Task: estimate the DFT (LDA) result for Sn6SSe2Te3 [C2/m] (-1% biaxial strain in the (001) plane).
Answer: calculated band-gap energy 0.00 eV

Q: What does WC give for W$_4$GeC$_3$ [P$\bar{4}$3m]?
A: The D(E) averaged from about 0.2 eV below to about 0.2 eV above E$_F$ is 0.461 states/eV per atom.

Task: estimate the r²SCAN+rVV10 result for ordered W$_{0.5}$Mo$_{0.5}$Te$_2$ [P$\bar{6}$m2].
Answer: calculated band-gap energy 0.84 eV

Q: What does PBE+U give for Ca2CrPO6 [Cmc21]?
A: The calculated k-mesh bandgap (can be wider than the actual bandgap, values under 0.1 eV given as 0) is 1.57 eV.

Task: estimate the SevenNet-0 (machine-learned potential) result for YVCoAu [Amm2] (remark: without LO-TO splitting).
Answer: top zone-centre optical mode 242 cm-1

Q: What does DFT-PBEsol give for LaPb2TaO6 [C2/m]?
A: The hole effective mass m$_h$* harmonically averaged over directions is 0.822 mₑ.

Q: What does DFT-PBE give for Li$_8$Ni$_2$Ge$_3$ [R$\bar{3}$c]?
A: The max. atomic spin moment m$_s$ is 0.000 Bohr magnetons.

Task: estimate the optB88-vdW result for a sheet of InS.
Answer: ionization energy 6.68 eV

Q: What does GLLB-SC give for Li$_2$W$_2$O$_7$ [P$\bar{1}$] (+2% biaxial strain in the (001) plane, other dimensions held) (remark: doubtful)?
A: The effective mass of electrons is 4.16 mₑ.

Task: estimate the HSE06@PBE result for ordered GaSe$_{0.875}$S$_{0.125}$ [P3m1].
Answer: calculated band-gap energy 1.50 eV

Task: estimate the DFT (r2SCAN) result for C54-TiSi$_2$.
Answer: D(E) averaged from about 0.2 eV below to about 0.2 eV above E$_F$ 0.344 states/eV per atom

Task: estimate the vdW-DF-cx result for VO$_2$(B) (-2% uniaxial strain along [100]).
Answer: total magnetic moment per atom 0.33 Bohr magnetons per atom

Q: What does optB88-vdW give for LiAuO [C2/c] (at 2.5 GPa)?
A: The V/N is 13.2 Å³ per atom.

Q: What does MACE-MPA-0 (machine-learned potential) give for PbCdS$_2$ [P4/mmm]?
A: The formation energy per atom is -0.46 eV atom⁻¹.

Task: estimate the DFT (r2SCAN) result for AlSnTe$_2$ [P4/mmm].
Answer: formation energy per atom -0.16 eV atom⁻¹

Task: estimate the DFT (r2SCAN) result for AgCrS$_2$ [R3m] (+2% biaxial strain in the (0001) plane).
Answer: max. atomic spin moment m$_s$ 2.802 Bohr magnetons, E$_{strained}$ − E$_{unstrained}$ 6.102 meV per atom and average in-plane stress (tensile positive) 2.601 GPa
In the lab, unstrained AgCrS2 (R3m) shows an ordered moment of 2.66 μB (for Cr, 1.5 K, neutron powder diffraction).

Q: What does DFT (r2SCAN) give for RuRhNiAl$_3$ [P4mm] (remark: doubtful: it includes the strain energy of another functional's geometry)?
A: The formation energy per atom is -0.90 eV atom⁻¹.

Q: What does DFT-PBEsol give for HfZrO4 [Cmmm]?
A: The calculated direct band gap is 3.647 eV.

Q: What does PET-OMat-S+D3(BJ) (machine-learned potential) give for CaTiO3 [Pm-3m]?
A: The V/N is 11.5 Å³ per atom.
Measurements on CaTiO3 (Pnma) find a volume of 11.18 Å³/atom (diffraction).

Task: estimate the DFT (r2SCAN) result for SrFeSnBi [I4/mmm].
Answer: total magnetic moment per atom 0.00 Bohr magnetons per atom

Task: estimate the MACE-MPA-0 (machine-learned potential) result for LaYAu$_2$Bi$_4$ [P4mm].
Answer: V/N 27.8 Å³ per atom

Task: estimate the DFT (r2SCAN) result for Fe$_3$Co$_2$Ni [Cmmm].
Answer: total magnetic moment per atom 2.24 Bohr magnetons per atom

Q: What does PET-OMat-S (machine-learned potential) give for GaAl$_5$PSb$_4$As [Pm]?
A: The V/N is 27.3 Å³ per atom.

Q: What does rev-vdW-DF2 give for SnReS2Se2 [P3m1] (+1.5% biaxial strain in the (0001) plane)?
A: The D(E) averaged from about 0.2 eV below to about 0.2 eV above E$_F$ is 0.461 states/eV per atom, the E$_{strained}$ − E$_{unstrained}$ is 4.855 meV per atom and the average in-plane stress (tensile positive) is 2.537 GPa.

Task: estimate the SevenNet-0 (machine-learned potential) result for VMo$_2$NiSi$_2$ [Pmma].
Answer: formation energy per atom -0.44 eV atom⁻¹

Task: estimate the DFT-PBE result for Sn2PtS5Se [Cm] (remark: doubtful: it includes the strain energy of another functional's geometry).
Answer: formation energy per atom -0.36 eV atom⁻¹

Q: What does GFN1-xTB (tight binding) give for Ga6AlN7 [C2/m] (+0.5% biaxial strain in the (100) plane) (remark: doubtful: it relaxed to a cell whose proportions differ from the given one's by over 8%)?
A: The V/N is 11.5 Å³ per atom.

Task: estimate the DFT-PBE result for ordered ZnTe$_{0.5}$S$_{0.5}$ [P$\bar{4}$m2].
Answer: V/N 24.6 Å³ per atom

Q: What does r²SCAN+rVV10 give for half-Heusler TiCoAs [F-43m]?
A: The V/N is 14.3 Å³ per atom.

Q: What does SCAN give for HfSiC$_2$ [P6$_3$mc]?
A: The calculated band-gap energy is 1.35 eV.

Task: estimate the PBE0 result for HgZnSSe [P3m1] (-3.6% biaxial strain in the (10-10) plane) (remark: doubtful: the step to a band edge, which was taken from another method's bands, may not hold here).
Answer: calculated direct band gap 1.362 eV

Q: What does PBE+U give for Ba$_3$SrCr$_4$O$_{12}$ [Pmmm]?
A: The lattice constant a is 3.955 angstrom, the length of lattice vector b is 5.587 angstrom and the length of lattice vector c is 11.18 angstrom.